CsNa2TaS4 in I-42m, #121
functional: PET-MAD-S 1.6 (machine-learned potential)
volume: 29.6 Å³/atom

BaZrP2 in R-3m, #166
functional: PET-OMat-S (machine-learned potential)
volume: 25.1 Å³/atom

tellurium disulfide in P-3m1, #164
functional: rev-vdW-DF2
volume: 24.4 Å³/atom

Fe4Al3GaGe4 in I4mm
functional: AM05
volume: 14.0 Å³/atom

Cu2GaAlTe4 in I-4, #82
functional: MS-B86bl
volume: 27.5 Å³/atom

BaSr2ZnSi2O8 in P-3m1, #164
functional: r²SCAN+rVV10
volume: 13.0 Å³/atom

BN in F-43m
functional: PBEsol
volume: 5.9 Å³/atom
experiment: volume 5.91 Å³/atom (diffraction)

In2SnBi2 in C2/m, #12
functional: PBEsol
volume: 28.3 Å³/atom

kesterite Ag2ZnSnTe4, +2.25% biaxial strain in the (001) plane
functional: r²SCAN+SOC
volume: 32.7 Å³/atom

YSc2GaC in P4/mmm, #123
functional: SevenNet-l3i5 (machine-learned potential)
volume: 19.7 Å³/atom

Nb2Ti2CN in Pm, #6
functional: r2SCAN
volume: 13.2 Å³/atom

Ba2MgTe2Cl2 in I4/mmm, #139
functional: PBEsol
volume: 35.0 Å³/atom

LiScS2 in P-3m1, #164
functional: PET-OMat-S+D3(BJ) (machine-learned potential)
volume: 17.1 Å³/atom

CaPt3B in P4mm
functional: HSEsol
volume: 15.3 Å³/atom

silver aluminum selenide in P3m1, #156
functional: rev-vdW-DF2
volume: 21.5 Å³/atom
experiment: AgAlSe2 (I-42d): volume 23.83 Å³/atom (diffraction)

TaTi2MoCo2 in Fmm2, #42
functional: GAM
volume: 14.6 Å³/atom